Br2ILa (Cmc21), uniaxially strained by +1% along [100] by rVV10 => computed electronic band gap 2.4 eV
BiF3 (Cmcm) by hybrid DFT (HSE06) => computed electronic band gap 6.4 eV
CaF6Mn (R-3), uniaxially strained by -4.5% along [0001] by hybrid DFT (HSE06) => computed electronic band gap 5.6 eV
AuBiS2 (R-3m), (0001)-plane biaxial strain: +1.5% by QSGW => computed electronic band gap 1.5 eV
L12 HfPt3 (Pm-3m), -0.75% biaxial strain in the (001) plane by SG4 => computed electronic band gap 0.0 eV
SSeTi4 (P-6m2) by HSE03 => computed electronic band gap 0.0 eV
RuAl2 (Fddd), at 2 GPa by revTPSS (remark: doubtful: the gap is so narrow that the bands may be crossed or inverted) => computed electronic band gap 0.1 eV [experimental value: RuAl2 (Fddd) at ambient pressure: band gap 0.3 eV (polycrystal, 95% dense, Arrhenius fit of resistivity above 500 K)]
MoO6RbTe (P312), uniaxially strained by +0.5% along [0001] by hybrid DFT (HSE06) => computed electronic band gap 0.0 eV
CuIn (P6/mmm) by SOGGA => computed electronic band gap 0.0 eV
VW (Pm-3m) by DFT (LDA) => computed electronic band gap 0.0 eV
CCdY3 (Pm-3m), at the lattice parameters of MgY3C by HISS => computed electronic band gap 0.0 eV
Nb2Sn (Fmmm) by WC => computed electronic band gap 0.0 eV
AgAlS2 (P3m1), (0001)-plane biaxial strain: -3% by HISS => computed electronic band gap 3.1 eV [experimental value: unstrained AgAlS2 (I-42d): band gap 3.13 eV (single crystal, room-temperature gap)]
Al4As3P (P-4m2) by DFT (r2SCAN) => computed electronic band gap 1.7 eV
Au2ScSi2 (I4/mmm) by HISS => computed electronic band gap 0.0 eV
AgAsSr (P-6m2) by hybrid DFT (HSE06) => computed electronic band gap 0.0 eV
IO6PtRb (P312) by DFT-PBEsol => computed electronic band gap 2.0 eV
AgIrS2 (R3m), at the lattice parameters of KIrS2 by DFT (r2SCAN) => computed electronic band gap 0.4 eV
Ca4La2AlInO2 (I4/mmm) by TM => computed electronic band gap 0.0 eV
BaCu2Si2Sr (P-3m1), at the lattice parameters of BaCaCu2Si2 by HISS => computed electronic band gap 0.0 eV
Hf2PtSe3Te3 (Cm) by HSE06+D3(BJ) => computed electronic band gap 0.7 eV
gamma-CMo by HSE03 => computed electronic band gap 0.0 eV [experimental value: CMo (phase not stated): band gap 0 eV (a metal, no gap)]
As2Cd (I4122), 4.5 GPa by DFT (LDA) (remark: doubtful: the gap is so narrow that the bands may be crossed or inverted) => computed electronic band gap 0.1 eV [experimental value: As2Cd (I4122) at ambient pressure: band gap 1.0 eV (approximate value, crystalline)]
wolframite-type MgMoO4, 6 GPa by DFT-PBEsol => computed electronic band gap 2.6 eV [experimental value: MgMoO4 (C2/m): optical gap 4.97 eV (the energy at which the edge's Urbach tails converge, from 100 to 500 K, by optical absorption, on a single crystal)]
K2NiF4-type Ba2O4Zr by hybrid DFT (HSE06) => computed electronic band gap 4.6 eV
Rh3Sn (P63/mmc), at the lattice parameters of Ni3Sn by HSEsol => computed electronic band gap 0.0 eV
SnSiO4 (P2221) by AM05 => computed electronic band gap 3.1 eV
K3ORb3Se2 (Fmm2) by hybrid DFT (HSE06) => computed electronic band gap 2.2 eV
CaI6MgTl2 (Pm) by mBJ => computed electronic band gap 3.5 eV
AlBiCsH (P3m1) by SCAN0 => computed electronic band gap 2.0 eV
L21 AlCo2Ta, (001)-plane biaxial strain: -2.25% by PBEsol+DMFT => computed electronic band gap 0.0 eV
AgAsSr2 (Fm-3m) by WC (remark: doubtful: the gap is so narrow that the bands may be crossed or inverted) => computed electronic band gap 0.0 eV